Computed values

Q: What does PET-MAD-S 1.6 (machine-learned potential) give for TlCu₃O₂ [P2] (at 5 GPa) (remark: doubtful: it relaxed to a cell whose proportions differ from the given one's by over 8%)?
A: The lowest optical phonon at the zone centre (negative if imaginary) is 18.83 cm⁻¹.

Task: estimate the AM05 result for LaAgSi [I4₁md].
Answer: density of states within about 0.2 eV of the Fermi level 0.815 states/eV per atom

Q: What does MACE-MPA-0+D3(BJ) (machine-learned potential) give for Sr3CaS4 [P4/mmm]?
A: The volume is 25.8 Å³ per atom.

Q: What does optB88-vdW give for Rb₄HIBr₂ [P2/m] (remark: without LO-TO splitting)?
A: The highest zone-center phonon is 413 cm⁻¹.

Q: What does r2SCAN give for Na2ThAs2 [P-3m1] (on the lattice of Na2ThP2) (remark: without LO-TO splitting)?
A: The highest zone-center phonon is 221 cm⁻¹.

Q: What does r2SCAN give for Al₂Ru [Pmmm]?
A: The computed band gap is 0.00 eV.
Experimentally, Al2Ru (Fddd) has a band gap of 0.3 eV (polycrystal, 95% dense, Arrhenius fit of resistivity above 500 K).

Q: What does r2SCAN give for Cu2Sn [P4/nmm]?
A: The volume is 15.7 Å³ per atom.

Task: estimate the PET-OMAD-S (machine-learned potential) result for Mg₂Zn₂STe₂Se [Pm].
Answer: shear modulus (Hill average) 18.00 GPa, Young's modulus (Hill average) 47.96 GPa, Poisson's ratio (Hill average) 0.332, longitudinal speed of sound in a polycrystal 4.084 km/s, transverse speed of sound in a polycrystal 2.047 km/s and elastic Debye temperature 229.7 K